First-principles data

Li2MoF6 (space group P312); DFT-PBEsol; atomic volume 11.2 Å³ per atom [measured: Li2MoF6 (P42/mnm): volume = 11.21 Å³/atom (diffraction)]